DFT results

At the DFT (r2SCAN) level, TaRuO4 (Pmn21) (remark: doubtful: it includes the strain energy of another functional's geometry) shows a formation energy of -2.2 eV/atom.
According to rSCAN, Li2MgMn3O8 (R-3m) has a largest spin moment on one atom of 2.882 μB. In experiments on Li2MgMn3O8 (cation-ordered cubic spinel, P4332), the ordered moment is 3 μB (powder, for Mn, 1.8 K, SQUID magnetisation isotherm up to 7 T).